DFT results

Au3AgSn3 (R-3) was studied in HSEsol, where its V/N equals 23 Å³/atom.

Ti2Al (P63/mmc) was studied in PBEsol, where its V/N equals 16 Å³/atom.

FeZn2Al6 (P-62m) was studied in r2SCAN, where its V/N equals 15 Å³/atom.

Within mBEEF, BeHg3S4 (Amm2) is found to have a V/N of 23 Å³/atom.

Within MACE-MPA-0 (machine-learned potential), magnesium oxide (P63mc) is found to have a V/N of 12 Å³/atom. Measurements on MgO (Fm-3m) find a volume of 9.35 Å³/atom (300 K, diffraction).

Within PBEsol, MoPAs (C2/m) is found to have a V/N of 15 Å³/atom.

mercury selenide (Pmn21) was studied in r2SCAN, where its V/N equals 28 Å³/atom. Experimentally, HgSe (F-43m) has a volume of 28.15 Å³/atom (diffraction).

Ca4Ga2Al (R-3m) was studied in PBEsol, where its V/N equals 27 Å³/atom.

Ba2SrFe2SnO9 (P-3m1) was studied in HSE06, where its V/N equals 13 Å³/atom.

Within PBEsol, Ge3Se2O4 (P1) is found to have a V/N of 17 Å³/atom.

BaPbUCoO6 (F-43m) was studied in PBEsol+U, where its V/N equals 14 Å³/atom.

Within SevenNet-l3i5 (machine-learned potential), In2MnHf2S6 (C2/m) is found to have a V/N of 24 Å³/atom.

Within PBEsol, ordered SrBiO2Br0.5Cl0.5 (Pm) is found to have a V/N of 22 Å³/atom.

Within PBEsol, K2TeBr4I2 (C2/m) is found to have a V/N of 36 Å³/atom.

FePd6Hg (P4/mmm) was studied in r2SCAN, where its V/N equals 15 Å³/atom.

ZrGe2O6 (P-31m) was studied in PBEsol, where its V/N equals 10 Å³/atom.

Within r2SCAN, La3Ni2Si3 (Cmcm) is found to have a V/N of 22 Å³/atom.

cobalt monoboride (Pnma) was studied in PET-OMat-S (machine-learned potential), where its V/N equals 8 Å³/atom. When it is measured, the volume is 7.86 Å³/atom (diffraction).

Within MACE-MPA-0 (machine-learned potential), Ti4SnN2O (Amm2) is found to have a V/N of 12 Å³/atom.

ordered TaPtSi0.75Ge0.25 (Pm) was studied in PBEsol, where its V/N equals 15 Å³/atom.

thallium chloride (Fm-3m) was studied in LDA, where its V/N equals 30 Å³/atom. When TlCl (Pm-3m) is measured, the volume is 29.68 Å³/atom (diffraction).

NbRhNi (Amm2) was studied in r2SCAN+rVV10, where its V/N equals 14 Å³/atom.

Co8Si (I4/mmm) was studied in r2SCAN, where its V/N equals 11 Å³/atom.

Within PBEsol, CrMn2Al (P4/mmm) is found to have a V/N of 11 Å³/atom.